DFT results

compound, space group, measured, functional, E_form [eV/atom]
monoclinic NiLiO2, "C2/m, No. 12", "NiLiO2 (R-3m): formation enthalpy -593.2 kJ/mol (powder, 298 K, high-temperature oxide melt drop solution calorimetry)", r²SCAN+U, -1.49
tetragonal MoK2Cl4, "P4/mmm, No. 123", -, r2SCAN, -1.75